First-principles data

compound	symmetry	system	functional	result	experiment
monoclinic NbSn2Se2S4	C2/m, No. 12	(001) plane strained biaxially by -0.75%	LDA	N(E) within ~0.2 eV of EF 0.268 states/eV per atom	-
trigonal Ti3MoCu2	P-3m1, No. 164	using the Ti3MoAl2 cell parameters	MS-PBEl	N(E) within ~0.2 eV of EF 1.183 states/eV per atom	-
B2 titanium monoaluminide	-	-	HSE06	N(E) within ~0.2 eV of EF 0.588 states/eV per atom; average band velocity magnitude at EF 4.938 10⁵ m/s	-
hexagonal AgCu3Au3In	P-6m2, No. 187	-	optPBE-vdW	N(E) within ~0.2 eV of EF 0.228 states/eV per atom	-
rhombohedral Eu3SnZnTe5	R3m, No. 160	under an applied pressure of 0.5 GPa	r²SCAN	N(E) within ~0.2 eV of EF 0.871 states/eV per atom; electron spin polarization in an energy window around EF 96.05 %; maximum spin magnetic moment on a single atom 6.931 μB	-
trigonal CoPd3Sn4	P-3m1, No. 164	-	BLYP	N(E) within ~0.2 eV of EF 0.513 states/eV per atom	-
rhombohedral tantalum disulphide	R-3m, No. 166	under uniaxial strain of -2% in the [0001] direction	r2SCAN+D3(BJ)	N(E) within ~0.2 eV of EF 0.515 states/eV per atom; E_strained − E_unstrained 1.516 meV per atom; longitudinal stress in uniaxial tension (+) or compression (−) -1.191 GPa	-
delta′-dititanium nitride	I41/amd, No. 141	+2.25% (110) biaxial strain, out-of-plane dimension fixed	v2-sregTM	N(E) within ~0.2 eV of EF 0.434 states/eV per atom	-
hexagonal MnNi7	P-6m2, No. 187	-	HSE06	N(E) within ~0.2 eV of EF 0.350 states/eV per atom; electron spin polarization in an energy window around EF -44.44 %; maximum spin magnetic moment on a single atom 3.932 μB	-
trigonal CuNi2In2	P-3m1, No. 164	using the CuAu2In2 cell parameters	vdW-DF2	N(E) within ~0.2 eV of EF 0.660 states/eV per atom	-
hexagonal Fe3Sn	P63/mmc, No. 194	(10-10) plane strained biaxially by +1%	GGA-PBEsol	N(E) within ~0.2 eV of EF 0.648 states/eV per atom; electron spin polarization in an energy window around EF -7.74 %; maximum spin magnetic moment on a single atom 2.268 μB; E_strained − E_unstrained 2.169 meV per atom; direction-averaged in-plane stress σip (positive for tension) 2.608 GPa	unstrained Fe3Sn (P63/mmc): ordered moment = 2.2 μB (for Fe, saturation magnetisation)
hexagonal HfNi6Zn	P-6m2, No. 187	-	HISS	N(E) within ~0.2 eV of EF 0.241 states/eV per atom; electron spin polarization in an energy window around EF -7.57 %; maximum spin magnetic moment on a single atom 0.439 μB	-
PtNi2Cu2Al5	P4mm	-	optB88-vdW	N(E) within ~0.2 eV of EF 0.305 states/eV per atom	-
orthorhombic Mg4Ce2PtCu	Amm2, No. 38	-	PBEsol+SOC	N(E) within ~0.2 eV of EF 2.453 states/eV per atom; maximum spin magnetic moment on a single atom 0.662 μB; max. abs. orbital moment on a single atom 0.804 μB	-
tetragonal TaAu5	P4/mmm, No. 123	under uniaxial strain of +0.75% in the [100] direction	OFR2	N(E) within ~0.2 eV of EF 0.440 states/eV per atom; E_strained − E_unstrained 0.287 meV per atom; longitudinal stress in uniaxial tension (+) or compression (−) 0.802 GPa	-
Mn2FeNi3	P4/mmm	-	PBEsol+SOC	N(E) within ~0.2 eV of EF 1.202 states/eV per atom; maximum spin magnetic moment on a single atom 2.439 μB; max. abs. orbital moment on a single atom 0.053 μB	-
tetragonal Fe5Al4Si	P4/mmm, No. 123	-	r²SCAN	N(E) within ~0.2 eV of EF 0.622 states/eV per atom; electron spin polarization in an energy window around EF -56.70 %; maximum spin magnetic moment on a single atom 1.007 μB	-
tetragonal Fe6MnGe	P4/mmm, No. 123	-	r²SCAN	N(E) within ~0.2 eV of EF 0.743 states/eV per atom; electron spin polarization in an energy window around EF -13.75 %; maximum spin magnetic moment on a single atom 2.775 μB	-
cubic RhIn2	Fm-3m, No. 225	-	LDA	N(E) within ~0.2 eV of EF 0.525 states/eV per atom; average band velocity magnitude at EF 8.287 10⁵ m/s	-
hexagonal NbAu2	P6/mmm, No. 191	-	r²SCAN	N(E) within ~0.2 eV of EF 0.304 states/eV per atom; average band velocity magnitude at EF 6.244 10⁵ m/s	-
hexagonal MgCu5	P-62m, No. 189	-	LDA	N(E) within ~0.2 eV of EF 0.298 states/eV per atom	-
Ir5Au	Cmmm	+1% biaxial strain in the (100) plane	GGA-PBEsol	N(E) within ~0.2 eV of EF 1.291 states/eV per atom; E_strained − E_unstrained 4.593 meV per atom; direction-averaged in-plane stress σip (positive for tension) 5.045 GPa	-
orthorhombic TaSiC2	Pmm2, No. 25	-	TPSS	N(E) within ~0.2 eV of EF 0.326 states/eV per atom; average band velocity magnitude at EF 4.437 10⁵ m/s	-
cubic LaAuO3	Pm-3m, No. 221	-	WC	N(E) within ~0.2 eV of EF 0.156 states/eV per atom	-